Formula	Space group	Case	Theory	Remark	Result	measured
SrZrFe4	F-43m	external pressure of 12 GPa	GGA-PBE	doubtful	total DOS at the Fermi energy 1.199 states/eV per atom; spin polarization ratio near the Fermi energy -14.04 %	-
ordered OsGe0.25Si0.75	R3	(11-20) biaxial strain, ε = +3%	GGA-PBEsol	-	volume per atom 14.2 Å³/atom	-
Pd3In3Sn2	R3m	external pressure of 2 GPa	GGA-PBE	-	volumetric change -3.604 %	-
hexagonal indium mononitride	-	-	GGA-PBE	-	volume per atom 16.3 Å³/atom	volume 15.39 Å³/atom (diffraction)
Er3Ni20C6	Fm-3m	-	GGA-PBE	-	lattice constant a 10.66 Å	-
Ta2VTiSi4	Pmm2	strained +6.75% in shear between [010] and [001]	PET-OMat-S (machine-learned potential)	-	E_strain 22.73 meV atom⁻¹; shearing stress 7.182 GPa	-
NbWC2	Pmm2	-	LAK	-	ΔHf -0.12 eV atom⁻¹	-
ordered Mg0.5Zn0.5Se	P63mc	-	DFT-LDA	-	hole effective mass (harmonic mean over directions) 0.323 m0; Voigt–Reuss–Hill shear modulus 20.45 GPa; isotropic Young's modulus in the Voigt–Reuss–Hill (VRH) scheme 55.06 GPa; c11 89.62 GPa; c12 47.39 GPa	-
TaTiS2Se2	P-6m2	-	PBE+D3(BJ)	-	ΔHf -1.06 eV atom⁻¹	-
In2AlP3	P3m1	-	GGA-PBEsol	-	ΔHf -0.30 eV atom⁻¹	-
SnC2O6	C222	-	GGA-PBEsol	-	softest optical mode frequency at q = 0 (negative if unstable) -269.8 1/cm	-
Hf2ZrSnO8	Pm	-	HSE06 hybrid DFT	-	calculated lowest direct bandgap 4.676 eV	-
MoReS4	-	free-standing 2D crystal, biaxial in-plane strain ε = +1.6%	CHGNet 0.3.0 (machine-learned potential)	without LO-TO splitting	top zone-centre optical mode 416 1/cm	-
ordered W0.5Mo0.5O3	Cmm2	relaxed from Cmm2 form 2	SCAN	doubtful: a label or description may not fit the structure that was computed	relative energy E_rel with Cmm2 (form 1) taken as zero 0.030 meV atom⁻¹	-
HfZr3O8	P-4m2	-2.4% biaxial strain in the (001) plane, other dimensions held	PBEsol+SOC	-	hole effective mass (harmonic mean over directions) 1.076 m0	-
monoclinic KO3Cl	-	strained +2.25% in shear between [100] and [010]	r²SCAN0	-	calculated Eg 8.23 eV	unstrained KO3Cl (P21/m): band gap 8.0 eV (reflection and photoemission yield spectra)
2H-tungsten(IV) selenide	P63/mmc	(0001) plane strained biaxially by +3.6%, remaining dimensions unchanged	PBE+D3(BJ)	doubtful	average electronic part of the relative permittivity 13.27; n_avg (long-wavelength limit, mean over directions) 3.643	unstrained WSe2 (P63/mmc): refractive index 4.5
Ga2AlN3	P3m1	(10-10) biaxial strain, ε = -1.6%	GGA-PBEsol	-	calculated Eg 2.43 eV	Ga2AlN3 (alloy, P63mc): band gap 4.09 eV (film, photoluminescence peak)
ordered SrHf0.5Ti0.5O3	Fm-3m	(111) biaxial strain, ε = +0.8%	GGA-PBE	doubtful	hole effective mass (harmonic mean over directions) 1.252 m0	-
La2MnHfO6	P4/mmm	external pressure of 1.5 GPa	GGA-PBEsol	-	volumetric change -0.873 %	-
Sb	Pm-3m	started as Pm-3m	PET-OMAD-S (machine-learned potential)	doubtful: it includes the strain energy of another functional's geometry	E − E(R-3m) 0.05 meV atom⁻¹	-
W3Mn	R-3m	with the lattice vectors of W3Re	vdW-DF-C09	-	net magnetization 0.36 Bohr magnetons per atom	-
Cu2SnS3 (dicopper tin trisulfide)	Cc	(100) biaxial strain, ε = +1.6%	GGA-PBEsol	-	volume per atom 19.9 Å³/atom	unstrained Cu2SnS3 (Cc): volume 20.06 Å³/atom (293 K, diffraction)
Mg3Se2S	Imm2	-	DFT-LDA	-	calculated lowest direct bandgap 2.711 eV	-